DFT results

| crystal | space group | system | measured | method | remark | ionization energy [eV] |
|---|---|---|---|---|---|---|
| MgZnO2 | R-3m | (11-20) slab, 4.5 Å thick film | - | PBE | - | 3.85 |
| Sc2TiSiO7 | Cm | (010) slab, 12.9 Å thick film | - | PBE | - | 6.22 |
| Zn5SeTe4 | R3m | (11-20) slab, 6.4 Å thick film | - | r2SCAN+D3(BJ) | - | 5.55 |
| ZrTiO4 | P21 | (001) slab, 10.3 Å thick film | - | vdW-DF-C09 | - | 4.18 |
| ZrSnS4 | Imma | (110) slab, 5.1 Å thick film | - | LDA | - | 6.16 |
| HfO2 | Pbca | (001) slab, 5.1 Å thick film | - | HSE06@PBE | - | 8.47 |
| CaLaAlO4 | I4mm | (100) slab, 7.4 Å thick film | - | r2SCAN | - | 4.95 |
| P2Te3 | Pnma | (010) slab, 3.8 Å thick film | - | PBE | - | 5.00 |
| Sb2AsClBr2 | Pmn21 | two-dimensional structure, 2-layer-thick film | - | MS2 | doubtful: the cells may differ in a second way, such as a distortion that only some of them made, so their differences needn't come from the stated change | 5.58 |
| Hf2S3Se | - | neutral vacancy on the sulfur sublattice (VS) (site 1 of 3) in a sheet, 36-atom supercell | - | HSE06 | doubtful | 4.81 |
| MoS2 | - | two-dimensional structure | - | HSEsol | - | 6.41 |
| monoclinic InGaO3 | C2/m | (100) slab, 12.9 Å thick film | - | PBE | - | 6.67 |
| zinc-blende AlP | F-43m | (110) surface, 5.8 Å film | - | PBE | - | 5.58 |
| orthorhombic LaScO3 | Pnma | (100) surface, 5.8 Å film | - | PBE | - | 5.17 |
| rutile TiO2 | P42/mnm | (100) slab, 11.5 Å thick film | TiO2 (P42/mnm): ionisation energy 7.57 eV (single crystal, (001) face, UPS work function plus XPS valence-band edge) | PW91 | - | 7.70 |
| HfSSe | P3m1 | two-dimensional structure, 1 layer thick | - | LDA | - | 5.92 |
| Pb4SSe2Te | C2/m | (100) surface, 21.3 Å film | - | PBE0@PBE | - | 5.66 |
| SrMgF4 | Cmc21 | (010) slab, 14.7 Å thick film | - | PBE0@PBE | - | 10.16 |
| Be2PI | R3m | two-dimensional structure, 1 layer thick | - | PBE+D3(BJ) | doubtful | 5.24 |
| PbI2 | P42/mnm | (001) slab, 7.1 Å thick film | - | HSE06@PBE | - | 6.02 |
| Ge | - | (001) slab, H-capped slab of thickness 8.6 Å | - | PBE | - | 4.83 |
| tetragonal CaWO4 | - | (001) slab, 5.8 Å thick film | - | HSE06@PBE | - | 8.78 |
| rock-salt PbSe | Fm-3m | (001) slab, 12.4 Å thick film | - | PBE | - | 4.51 |
| MgZn2O3 | Immm | (001) slab, 13.5 Å thick film | - | PBE | - | 5.37 |
| GeSiCSn | P3m1 | (11-20) slab, 3.7 Å thick film | - | PBE | - | 4.73 |
| InGaAl2Sb4 | Cm | (010) slab, 4.4 Å thick film | - | HSE06 | - | 5.40 |
| Ga2AlAs3 | P3m1 | (11-20) surface, 8.1 Å film | - | PBE | - | 5.11 |
| Bi2Sb2S3Te3 | Cm | two-dimensional structure, 1 layer thick | - | HSE06@PBE | - | 5.65 |
| GeSiO4 | P21212 | (010) surface, 7.0 Å film | - | PBEsol | - | 7.26 |
| GaN | - | (11-20) slab, 11.1 Å thick film | GaN (P63mc): ionisation energy 7.5 eV (p-type; sum of electron affinity and band gap) | WC | - | 5.87 |
| BiSbTe3 | R3m | sheet, 2 layers | - | LDA | doubtful | 5.06 |
| tetragonal rutile SnO2 | - | (110) slab, 10.1 Å thick film | SnO2 (P42/mnm): ionisation energy 8.6 eV | TPSS | - | 7.28 |